When Sr2AsF (P4/mmm, tetragonal) (-3% biaxial strain in the (001) plane) is calculated with LDA, the cell volume per atom is 23.4 A^3/atom.
We ran HSEsol on ScNbN2O (Cmmm) (+2% uniaxial strain along [010], other dimensions held) and found that its theoretical lowest direct bandgap is 2.700 eV.
When GeHf3O8 (Immm) is calculated with LDA, the cell volume per atom is 11.4 A^3/atom.
When Te2Ta2O9 (Fdd2, orthorhombic) (on the lattice of Te2V2O9) is calculated with PBEsol, the directionally averaged hole effective mass (harmonic mean) is 1.395 m₀.
We ran r2SCAN on HfSnO4 (P2_1/c, monoclinic) and found that its minimum nearest-neighbour distance for Sn is 2.055 angstrom.
Measurements on BAs (zincblende, F-43m) find a density of 5.22 g/cm³ (300 K). We ran rev-vdW-DF2 on boron arsenide (P6_3/mmc, hexagonal) and found that its D_calc is 3.911 g/cm^3, its average nearest-neighbour interatomic distance is 1.956 angstrom, its a-axis lattice constant is 3.388 angstrom, its c-axis lattice parameter is 7.325 angstrom and its avg. NN distance at the As site (3 neighbors) is 1.956 angstrom.
As measured, unstrained CuAlCl4 (P-42c) has an optical gap of 4.3 eV (powder, diffuse reflectance edge). We ran LDA on cuprous aluminum tetrachloride (P2/m, monoclinic) (+1.2% uniaxial strain along [100]) and found that its theoretical band-gap energy is 1.66 eV.
When Ru3Cu3Al2 (R-3m, rhombohedral) is calculated with SevenNet-l3i5 (machine-learned potential), the second-order elastic constant C44 is 19.36 GPa, the Voigt-Reuss-Hill Poisson ratio ν_VRH is 0.419, the aggregate compressional wave velocity V_P is 4.891 km/s, the transverse sound velocity v_t of the polycrystalline aggregate is 1.821 km/s and the θ_D^el is 257.9 K.